Formula & Case & Functional & Atomic volume [Å³ per atom] & measured \\
\hline
gamma-zirconium monohydride & ε$_{biax}$ = -0.8% in the (001) plane & PET-MAD-S 1.6 (machine-learned potential) & 13 & unstrained ZrH (P42/mmc): volume 13.01 Å³/atom (diffraction) \\